Computed values

ScSi2 [Cmmm]
functional: r2SCAN
volume: 16.9 Å³/atom
lab value: ScSi2 (P6/mmm): volume 14.97 Å³/atom (diffraction)

RaTa2O6 [Cmcm]
functional: r2SCAN
volume: 14.1 Å³/atom

PrScO3 [#62]
functional: r2SCAN
lattice thermal conductivity along a at 300 K by the Boltzmann equation in r2SCAN: 5.04 W/(m K)
lattice thermal conductivity along b at 300 K by the Boltzmann equation in r2SCAN: 5.52 W/(m K)
lattice thermal conductivity along c at 300 K by the Boltzmann equation in r2SCAN: 5.90 W/(m K)
free path beyond which half of the heat is carried at 300 K by the Boltzmann equation in r2SCAN: 71.2 nm
mean lattice thermal conductivity with one isotope of each element at 300 K by the Boltzmann equation in r2SCAN: 5.49 W/(m K)
share of the heat-carrying phonons' scattering that is by four-phonon collisions at 300 K by the Boltzmann equation in r2SCAN: 8.8 %

Mn2In2O7 [Fd-3m]
functional: r²SCAN+U
calculated band gap: 1.78 eV